First-principles data

- tetragonal Ga4BAs5 (I-4m2, #119), +2% [100] uniaxial strain: revPBE0 calculated smallest direct gap 1.705 eV, energy relative to the unstrained cell 3.482 meV/atom, uniaxial stress, positive in tension 2.604 GPa
- CsSr2F5 (I4/mmm): GGA-PBEsol energy of formation -3.49 eV/atom
- MgHgSi2As4 (I-4), on the lattice of MgHgSi2P4: GGA-PBEsol calculated band gap 1.19 eV
- antiperovskite Mg3NBi, at 20 GPa: GGA-PBEsol volume 14.2 Å³/atom
- trigonal LaPtSbO6 (P312, #149), under biaxial strain of +0.8% in the (0001) plane: DFT-LDA energy relative to the unstrained cell 1.299 meV/atom, mean in-plane stress, positive in tension 2.028 GPa
- PdNiSn4 (P4/mmm): GGA-PBEsol (remark: without LO-TO splitting) top optical phonon 174 cm-1
- tetragonal CsRbMg2Bi2 (P4mm, #99): MACE-MPA-0 (machine-learned potential) volume 38.4 Å³/atom
- B8 MgTe, +3% shear deformation between [1-100] and [11-20]: r2SCAN meta-GGA static permittivity 18.6; vs measured: unstrained MgTe (β, wurtzite, P63mc): static permittivity = 6.1
- rhombohedral MgCdZn3S5 (R3m, #160), under biaxial strain of -1% in the (0001) plane: r2SCAN meta-GGA (remark: without LO-TO splitting) top optical phonon 404 cm-1
- tetragonal SrPt2ZnAl (I-4m2, #119): GGA-PBEsol elastic constant C33 153.2 GPa, elastic constant C44 32.36 GPa, Drude plasma energy (mean over directions) 5.586 eV, Drude plasma energy (in the basal plane) 5.645 eV, Drude plasma energy (along c) 5.467 eV, resistivity times mean free path, ρλ (mean over directions) 12.61 10⁻¹⁶ Ω m²
- rhombohedral BeS (R-3m, #166): HSE06+D3 highest zone-centre vibration of the computed cell 699.1 cm⁻¹
- rhombohedral Rh3In2S2 (R-3m, #166): GGA-PBEsol energy of formation -0.56 eV/atom
- monoclinic Ta4V2N3 (C2/m, #12): PET-OMat-S (machine-learned potential) bulk modulus 259 GPa
- LaYAgAl (P4mm): PET-MAD-S 1.6 (machine-learned potential) (remark: without LO-TO splitting) top optical phonon 227 cm-1
- tetragonal Ti3Pt3Ge2Si (I-4m2, #119): TASK (remark: doubtful) mean electron mass 0.58 m_e
- Cr2MoRh9 (P-3m1): PBEsol+DMFT largest lasting moment of a d shell in the paramagnet 2.241 μB, largest instantaneous moment of a d shell 2.962 μB
- tetragonal ScAl2N3 (I-4m2, #119), -1% [001] uniaxial strain: WC energy relative to the unstrained cell 0.461 meV/atom, uniaxial stress, positive in tension -1.246 GPa
- In5PSb4 (R3m): optB86b-vdW (remark: doubtful: it includes the strain energy of another functional's geometry) energy of formation -0.05 eV/atom
- cubic Cu3PS4 (P-43m, #215): GGA-PBEsol density of states within about 0.2 eV of the Fermi level 0.166 states/eV per atom, shear modulus (Hill average) 33.93 GPa, Young's modulus (Hill average) 90.83 GPa, elastic constant C11 121.0 GPa, elastic constant C12 80.26 GPa, elastic constant C44 47.77 GPa
- CaRhNiSi2 (I-4m2), +2.4% uniaxial strain along [110], other dimensions held: HSE06 hybrid DFT calculated band gap 0.00 eV
- monoclinic Sc6SnSi2Te3 (C2/m, #12): OFR2 volume 23.4 Å³/atom
- orthorhombic Pt5Ga (Cmmm, #65): DFT-LDA density of states within about 0.2 eV of the Fermi level 0.876 states/eV per atom
- tetragonal CaGaN (P42/mmc, #131): SCAN+rVV10 volume 16.7 Å³/atom; vs measured: CaGaN (P4/nmm): volume = 16.05 Å³/atom (diffraction)
- cubic diamond (C): PET-OMAD-S (machine-learned potential) mean lattice thermal conductivity at 300 K 2007 W/(m K), mean lattice thermal conductivity at 300 K with a single isotope of each element 2682 W/(m K); vs measured: thermal conductivity = 2000 W/(m K) (diamond, type I)
- BeCd2ZnS4 (R3m), +2.4% uniaxial strain along [11-20]: r2SCAN meta-GGA volume 21.2 Å³/atom
- cubic ScPdPtSn (F-43m, #216): PET-MAD-S 1.6 (machine-learned potential) elastic constant C11 116.3 GPa, elastic constant C12 124.3 GPa, elastic constant C44 57.47 GPa
- monoclinic Hf2ZnN (C2/m, #12): HSE06 hybrid DFT calculated band gap 0.00 eV
- orthorhombic CaScZn4 (Pmmm, #47), under biaxial strain of +2% in the (001) plane: TM volume 18.7 Å³/atom
- Cu4Zn2Si2SeS7 (Pm): GGA-PBEsol longitudinal speed of sound in a polycrystal 5.627 km/s, transverse speed of sound in a polycrystal 2.907 km/s, elastic Debye temperature 370.3 K
- scheelite-type CaMoO4 (I41/a): DFT-LDA energy of formation -2.87 eV/atom; vs measured: formation enthalpy = -1541.4 kJ/mol (single crystal, 298 K)
- LaYCo (Immm), at 8 GPa: r2SCAN meta-GGA (remark: without LO-TO splitting) top optical phonon 207 cm-1
- tetragonal Ca2SbBr (P4/mmm, #123): MACE-MPA-0 (machine-learned potential) shear modulus (Hill average) 22.32 GPa, Young's modulus (Hill average) 55.48 GPa, elastic constant C11 55.90 GPa, elastic constant C12 29.60 GPa, elastic constant C13 13.20 GPa, elastic constant C33 103.6 GPa